{"compound": "CsAu intermetallic", "space_group": "P6_3/mmc, #194", "experiment": "CsAu (Pm-3m): optical gap 2.6 eV (optical absorption)", "method": "r2SCAN+rVV10", "computed band gap [eV]": 0.00}
{"compound": "lanthanum titanium ruthenium oxide (LaTiRuO6)", "space_group": "P6_322, #182", "method": "r2SCAN+U", "computed band gap [eV]": 1.44}